DFT results

Calculations on the (010) surface of indium gallium aluminum antimonide InGaAl2Sb4 in Cm (4.4 Å film) with r²SCAN (remark: doubtful: it includes the strain energy of another functional's geometry) yield an E$_{surf}$ of 0.47 J m⁻².

Experimentally, GaSe (P63/mmc) has a volume of 24.24 Å³/atom (diffraction). Calculations on beta-GaSe in P63/mmc with r2SCAN+D3(BJ) yield a mean atomic volume of 24.5 Å3/atom.

With PBEsol, we obtain for the (110) surface of rock-salt LiCl in Fm-3m (7.2 Å film) an EA of 1.61 eV.

With PBEsol, we obtain for the neutral gold self-interstitial (Au$_\text{i}$) in cubic gold (Au) in Fm$\bar{3}$m, No. 225 (27-atom host supercell) a largest displacement of a host atom of 0.407 Å.